Simulation summary

RbCsSc$_2$Te$_4$ (space group #187) / PET-MAD-S 1.6 (machine-learned potential) / mean atomic volume 35.1 Å^3/atom
AgAl$_3$As$_2$Se$_2$ (space group #115) / PBEsol (remark: doubtful) / mean clamped-ion dielectric constant 8.385 / isotropically averaged refractive index n(λ → ∞) 2.896
CaPb$_2$Br$_6$ (space group #166) / rVV10 / CBM effective mass 0.40 m_0
Rh$_2$In$_2$Sn (space group #164) / PET-MAD-S 1.6 (machine-learned potential) / elastic tensor component C$_{44}$ 49.53 GPa / ν (Hill average) 0.323 / longitudinal wave speed c$_L$ in a polycrystal 4.385 km/s / polycrystalline transverse sound velocity 2.243 km/s / Debye temperature Θ$_D$ from the average sound velocity 279.5 K
Fe$_3$Si (triiron silicide) (space group #225) / PBEsol (remark: without LO-TO splitting) / highest Γ-point phonon frequency 349 1/cm
CsKBrI (space group #160), -1% uniaxial deformation along [0001] / PBEsol / softest optical mode frequency at q = 0 (negative if unstable) 53.90 1/cm / mean clamped-ion dielectric constant 2.819 / isotropically averaged refractive index n(λ → ∞) 1.679 / birefringence n$_∥$ − n$_⊥$ relative to the optic axis 0.004
Cu$_4$SnPbSe$_6$ (space group #8) / PET-OMat-S (machine-learned potential) / Voigt–Reuss–Hill shear modulus 16.30 GPa / modulus of elasticity (Hill average) 44.36 GPa / ν (Hill average) 0.360 / longitudinal wave speed c$_L$ in a polycrystal 3.540 km/s / polycrystalline transverse sound velocity 1.654 km/s / Debye temperature Θ$_D$ from the average sound velocity 191.0 K
In$_3$Ga$_2$P$_2$Sb$_3$ (space group #160) / HISS / mean atomic volume 28.4 Å^3/atom
ordered Sc$_2$S$_{0.5}$Se$_{2.5}$ (space group #12) / PBEsol / electronic density of states near the Fermi level (within about 0.2 eV) 0.153 states/eV per atom
Ti$_2$RuNiAl$_2$ (space group #187) / LDA (remark: doubtful: it includes the strain energy of another functional's geometry) / E$_f$ -0.51 eV atom⁻¹
MgPdAgIn (space group F-43m) / SCAN / mean atomic volume 17.3 Å^3/atom
Ga$_3$N$_2$As (space group #156), +1% (10$\bar{1}$0) biaxial strain / r2SCAN / softest optical mode frequency at q = 0 (negative if unstable) 47.87 1/cm
SrSc$_2$Se$_4$ (space group #227) / PET-OMAD-S (machine-learned potential) / softest optical mode frequency at q = 0 (negative if unstable) 54.76 1/cm
V$_3$Cu (space group #65) / mBEEF / electronic density of states near the Fermi level (within about 0.2 eV) 0.908 states/eV per atom / avg. Fermi velocity v$_F$ 3.325 10⁵ m/s
Ba$_2$LaZrO$_6$ (space group #12), at 8 GPa / r2SCAN / electronic density of states near the Fermi level (within about 0.2 eV) 0.832 states/eV per atom
WMn$_2$Ga (space group #225) / HSE12 / calculated VBM–CBM gap 0.00 eV
Sc$_4$C$_2$SbAs (space group #187) / MS-PBEl / electronic density of states near the Fermi level (within about 0.2 eV) 0.283 states/eV per atom
BaLu$_2$O$_4$ (space group #227), with the lattice vectors of BaY$_2$O$_4$ / HSE06 / calculated E$_g$^dir 4.765 eV
LuZr$_3$ (space group #25) / MACE-MPA-0 (machine-learned potential) / mean atomic volume 24.4 Å^3/atom
Zn$_3$Cu (space group #139) / r2SCAN / softest optical mode frequency at q = 0 (negative if unstable) 139.8 1/cm
V$_2$Ru (space group #12) / HSE06 / mean atomic volume 13.0 Å^3/atom
CsRb$_2$NbSe$_3$Te (space group #8), +2% uniaxial deformation along [010] / HSE06 / calculated E$_g$^dir 2.626 eV
NaInP$_2$Se$_3$S$_3$ (space group #1) / mTASK / m$_h$* (harmonic average over directions) 1.599 m_0
Rb$_2$TlInO$_4$ (space group #10), -1% (010) biaxial strain / MACE-MPA-0 (machine-learned potential) / mean atomic volume 16.6 Å^3/atom
CdHg$_3$S$_3$Te (space group #31) / PET-OMat-S+D3(BJ) (machine-learned potential) / E$_f$ -0.26 eV atom⁻¹
rhombohedral perovskite BiAlO$_3$ / PBEsol / softest optical mode frequency at q = 0 (negative if unstable) 81.43 1/cm / Tr(κ$_L$)/3 at room temperature 4.935 W/m·K / lattice thermal conductivity κ$_⊥$ (normal to c) at room temperature 4.844 W/m·K / lattice thermal conductivity (κ$_{xx}$ + κ$_{yy}$ + κ$_{zz}$)/3 at room temperature with one isotope per element 4.936 W/m·K
cubic barium difluoride (space group #225), +1.6% (110) biaxial strain / HSE06 / calculated E$_g$^dir 8.777 eV; vs observed: unstrained BaF2 (Fm-3m): smallest direct gap 11.0 eV (far-UV reflectance)
AgF₆Si (space group P1̄, no. 2) / PBEsol (remark: without LO-TO splitting) / highest Γ-point phonon frequency 800 1/cm
B$_5$PAsSb$_3$ (space group #160), +1.5% (10$\bar{1}$0) biaxial strain / HSE06 / softest optical mode frequency at q = 0 (negative if unstable) 73.18 1/cm
HfTi$_2$SiO$_8$ (space group #35), at 4.5 GPa / HSE06 / calculated E$_g$^dir 3.430 eV
MgCdGe$_2$P$_4$ (space group #82) / PBEsol / mean atomic volume 22.0 Å^3/atom
NiCuAl$_2$ (space group #187) / PBEsol / elastic tensor component C$_{13}$ 94.38 GPa / elastic tensor component C$_{33}$ 290.4 GPa / elastic tensor component C$_{44}$ 81.28 GPa / direction-averaged ω$_p$ 6.111 eV / basal-plane Drude plasma energy ħω_p 5.450 eV / c-axis Drude plasma frequency 7.254 eV